When Al3As6Ga4Sb (R3m, no. 160) is calculated with HSE06, the theoretical smallest direct gap is 0.748 eV. We ran HSE06 on NaCaTiBiO6 (F-43m) and found that its theoretical smallest direct gap is 2.797 eV. When GaN4ScY2 (Cmmm, no. 65) is calculated with HSE06, the theoretical smallest direct gap is 1.679 eV. When C3H9ClSn (P21/m, no. 11) (external pressure of 2 GPa) is calculated with DD-r2SCANH, the theoretical smallest direct gap is 8.005 eV. When LaO9ScY4 (Cm, no. 8) is calculated with ωB97X, the theoretical smallest direct gap is 10.65 eV. When Ba2TlPCl2 (P-6m2) is calculated with LDA, the theoretical smallest direct gap is 0.524 eV. When SSb8Se5Te6 (Cm, no. 8) is calculated with r2SCAN+D4, the theoretical smallest direct gap is 0.477 eV. We ran HSEsol on C16H14IN3O2 (P1, no. 1) and found that its theoretical smallest direct gap is 3.987 eV. We ran AK13 on AlGa7Se6Te2 (P3m1, no. 156) (uniaxial [1-100] strain of +2%, laterally clamped) and found that its theoretical smallest direct gap is 1.712 eV. We ran B1WC on face-centered cubic Ar (external pressure of 8 GPa) and found that its theoretical smallest direct gap is 10.94 eV. In the lab, Ar (solid, Fm-3m) at ambient pressure shows a band gap of 14.16 eV (4.2 K, exciton absorption series limit). When Hf3PtSe8 (P-3m1, no. 164) is calculated with M06-SX, the theoretical smallest direct gap is 1.937 eV. We ran HSE06 on ordered Cd0.6Zn0.4Te (Cm, no. 8) (-0.8% equibiaxial strain in (100)) (remark: doubtful: the k-mesh, or the interpolation on it, may be too coarse) and found that its theoretical smallest direct gap is 1.722 eV. When Cd0.6Zn0.4Te (alloy, F-43m) is measured, the band gap is 1.84 eV (film, 4.5 K, exciton photoluminescence plus binding energy). We ran HSE06 on a two-dimensional crystal of As5P (ε_biax = +1.5% in plane) (remark: doubtful: the k-points may have missed a band edge, or a crossing of bands) and found that its theoretical smallest direct gap is 1.004 eV. We ran r2SCAN on AsAu2Cs4P (Amm2, no. 38) and found that its theoretical smallest direct gap is 1.167 eV. We ran HSE06 on ordered Cd0.5Zn0.5O (P3m1, no. 156) (-0.5% strain applied along the [1-100] axis) and found that its theoretical smallest direct gap is 1.281 eV. We ran DD-r2SCANH on C8H6S2 (P21/c) (+1.5% uniaxial strain along [001], other dimensions held) and found that its theoretical smallest direct gap is 4.890 eV. When Ca2N2Ni (C2/m, no. 12) (uniaxial [010] strain of +1%, laterally clamped) is calculated with HISS (remark: doubtful), the theoretical smallest direct gap is 0.899 eV. We ran HISS on Ca6FNSiSn (F-43m, no. 216) and found that its theoretical smallest direct gap is 0.857 eV, its shear modulus (Hill average) is 45.68 GPa, its Young's modulus (Hill average) is 106.1 GPa, its elastic constant C11 is 110.0 GPa, its elastic constant C12 is 23.37 GPa and its elastic constant C44 is 47.32 GPa. We ran HSE06+D3 on C12H10I2ZnN2O4 (P-1) and found that its theoretical smallest direct gap is 2.580 eV. We ran DSH on N3PZn2 (Cmc21, no. 36) ((001) in-plane biaxial strain of +2%, no out-of-plane cell relaxation) and found that its theoretical smallest direct gap is 5.145 eV. When Cd3SSe2 (P3m1) (+2.4% uniaxial strain along [0001]) is calculated with PBEsol, the theoretical smallest direct gap is 0.489 eV. We ran PBEsol on AlCuSiTe4 (I-4, no. 82) (-2% equibiaxial strain in (001)) and found that its theoretical smallest direct gap is 1.085 eV. We ran PBEsol on AgNbO4Zn (I-4, no. 82) and found that its theoretical smallest direct gap is 2.474 eV. When CsHPb (P21/m, no. 11) (using the CsSnH cell parameters) is calculated with HSE03, the theoretical smallest direct gap is 0.861 eV. We ran r2SCAN on Al2LuMg3N3O3 (C2/m, no. 12) and found that its theoretical smallest direct gap is 3.073 eV. When PtSSe7Sn3 (Cm, no. 8) is calculated with evGW0@r2SCAN, the theoretical smallest direct gap is 1.234 eV. We ran HSE06 on Cu4Lu4Se7S (Imm2) and found that its theoretical smallest direct gap is 2.438 eV. When CaMgTi4O10 (Amm2) is calculated with TASK, the theoretical smallest direct gap is 3.876 eV. When NaS (Cmce, no. 64) is calculated with HSE06, the theoretical smallest direct gap is 3.082 eV and the hole mass (harmonic mean over directions) is 1.466 m_e. When W4S6TeSe (P1) is calculated with B3PW91, the theoretical smallest direct gap is 2.462 eV. We ran HSE06+D3 on CH4N2Se (Pmc21, no. 26) (external pressure of 3 GPa) and found that its theoretical smallest direct gap is 3.778 eV. We ran vdW-DF3-opt2 on C18H8N4O2 (C2/m, no. 12) (external pressure of 4 GPa) and found that its theoretical smallest direct gap is 1.210 eV.